First-principles data

Formula & Space group & Case & expt. & Theory & Atomic volume [Å^3/atom] \\
\hline
Au$_3$VS$_3$Se & R3m, #160 & - & - & vdW-DF3-opt1 & 25 \\
orthorhombic-II HfO$_2$ & - & biaxially strained by -2.4% in the (001) plane & unstrained HfO2 (P21/c): volume = 11.53 Å³/atom (diffraction) & r2SCAN & 10 \\